First-principles data

Q: What does DFT (r2SCAN) give for trigonal InGa$_2$Al$_3$As$_6$ (P3m1)?
A: The atomic volume is 23.7 Å³/atom.

Q: What does DFT (PBEsol) give for NbGaBr6 (R-3)?
A: The atomic volume is 29.4 Å³/atom.

Q: What does DFT (r2SCAN) give for zincblende CdS (F-43m)?
A: The atomic volume is 25.5 Å³/atom.
Experiment gives CdS (F-43m) a volume of 24.81 Å³/atom (diffraction).

Q: What does DFT (PBEsol) give for Hf2SnSiO8 (Cmm2)?
A: The atomic volume is 11.2 Å³/atom.

Task: estimate the DFT (PBEsol) result for rhombohedral Au$_2$InPdSb$_2$ (R3m).
Answer: atomic volume 22.6 Å³/atom

Task: estimate the DFT (PBEsol) result for tetragonal Ni$_5$Au (P4/mmm).
Answer: atomic volume 11.6 Å³/atom

Task: estimate the SevenNet-0 (machine-learned potential) result for trigonal GaSiO$_3$ (P-31m).
Answer: atomic volume 12.0 Å³/atom

Q: What does HSE06+D3(BJ) give for orthorhombic Sc$_4$Se$_3$SCl$_4$ (Fmm2) (-2% (001) biaxial strain)?
A: The atomic volume is 22.6 Å³/atom.

Task: estimate the DFT (PBEsol) result for Au2HgSiS2Se2 (C2).
Answer: atomic volume 23.6 Å³/atom

Q: What does DFT (PBEsol) give for monoclinic Sc$_2$InYN$_4$ (Cm)?
A: The atomic volume is 12.3 Å³/atom.

Task: estimate the DFT (PBEsol) result for orthorhombic YZn$_3$Ni$_2$ (Cmmm).
Answer: atomic volume 14.8 Å³/atom

Task: estimate the SOGGA result for tetragonal BaSr$_2$InO (P4/mmm).
Answer: atomic volume 28.6 Å³/atom

Q: What does MACE-MPA-0 (machine-learned potential) give for orthorhombic Ag$_2$CdPbS$_2$Se$_2$ (Fmm2)?
A: The atomic volume is 27.8 Å³/atom.

Q: What does DFT (r2SCAN) give for CaYCd2 (Fm-3m)?
A: The atomic volume is 26.6 Å³/atom.

Task: estimate the SevenNet-l3i5 (machine-learned potential) result for Zr2N2O (C2/m).
Answer: atomic volume 15.2 Å³/atom

Q: What does MS0 give for cubic MgPd$_2$Cu (Fm-3m)?
A: The atomic volume is 14.0 Å³/atom.

Task: estimate the r2SCAN+SOC result for ScSe2 (P-1).
Answer: atomic volume 24.5 Å³/atom

Q: What does DFT (r2SCAN) give for rhombohedral GaSb$_6$P$_2$As$_5$ (R3m)?
A: The atomic volume is 28.2 Å³/atom.

Task: estimate the DFT (PBEsol) result for tetragonal CaMg$_3$Rh$_4$N$_4$ (I-42m).
Answer: atomic volume 13.7 Å³/atom

Task: estimate the DFT (r2SCAN) result for rhombohedral ordered InP$_{0.5}$As$_{0.5}$ (R3m) (+2% (0001) biaxial strain).
Answer: atomic volume 27.9 Å³/atom

Task: estimate the DFT (r2SCAN) result for orthorhombic SrCu$_2$O$_3$ (Cmmm) (P = 10 GPa).
Answer: atomic volume 12.0 Å³/atom

Q: What does SCAN give for cubic TiAuIn (F-43m)?
A: The atomic volume is 20.3 Å³/atom.

Q: What does GFN1-xTB (tight binding) give for tetragonal ordered Sn$_{0.5}$Ge$_{0.25}$Si$_{0.25}$ (P-4m2)?
A: The atomic volume is 27.9 Å³/atom.

Task: estimate the MACE-MPA-0 (machine-learned potential) result for tetragonal ordered CdSn$_{0.5}$Si$_{0.5}$As$_2$ (I-42m).
Answer: atomic volume 27.1 Å³/atom